Computed values

We ran optB88-vdW on 1T-CrTe2 (remark: doubtful: it includes the strain energy of another functional's geometry) and found that its energy of formation is -0.1 eV/atom. We ran PBE+D3(BJ) on Ag5Cl3I2 (Immm) (remark: doubtful: it includes the strain energy of another functional's geometry) and found that its energy of formation is -0.4 eV/atom. When orthorhombic Hf2ZrCN2 (Imm2) is calculated with WC (remark: doubtful: it includes the strain energy of another functional's geometry), the energy of formation is -1.8 eV/atom. When monoclinic MgAg2 (C2/m) is calculated with DFT-PBE, the energy of formation is -0.1 eV/atom. We ran DFT-PBE on trigonal ZnCd2Mn3Te6 (P312) (remark: not the ground state) and found that its energy of formation is -0.1 eV/atom. We ran MACE-MPA-0 (machine-learned potential) on wurtzite LiCl and found that its energy of formation is -1.9 eV/atom. As measured, LiCl (Fm-3m) has a formation enthalpy of -408.5 kJ/mol (compiled standard enthalpy). When SnSi4C2Ge3 (Cm) is calculated with DFT-PBEsol, the energy of formation is 0.2 eV/atom. We ran r²SCAN+D4 on monoclinic Bi3SbS2Te4 (Cm) (remark: doubtful: it includes the strain energy of another functional's geometry) and found that its energy of formation is -0.3 eV/atom. We ran DFT-r2SCAN on thortveitite-type Sc2Si2O7 (remark: doubtful: it includes the strain energy of another functional's geometry) and found that its energy of formation is -3.5 eV/atom. We ran MACE-MPA-0 (machine-learned potential) on rhombohedral ScGaIn2O6 (R3) and found that its energy of formation is -2.2 eV/atom. We ran DFT (LDA) on rhombohedral CaSn3Ta4O14 (R-3m) (remark: doubtful: it includes the strain energy of another functional's geometry) and found that its energy of formation is -2.7 eV/atom. When trigonal TiSi3O8 (P3m1) is calculated with DFT-PBE (remark: doubtful: it includes the strain energy of another functional's geometry), the energy of formation is -2.8 eV/atom. When monoclinic ordered PtGe0.25Si0.75 (P2_1/m) is calculated with PET-OMAD-S (machine-learned potential), the energy of formation is -0.7 eV/atom. We ran PBE+D2 on AlB3N4 (P63mc) (remark: doubtful: it includes the strain energy of another functional's geometry) and found that its energy of formation is -1.1 eV/atom. When MgO (Fm-3m) is calculated with DFT-PBE, the energy of formation is -2.7 eV/atom. Experiment gives it a formation enthalpy of -143.84 kcal/mol (periclase). When cubic Hf4CN3 (Pm-3m) is calculated with r²SCAN+rVV10 (remark: doubtful: it includes the strain energy of another functional's geometry), the energy of formation is -1.9 eV/atom.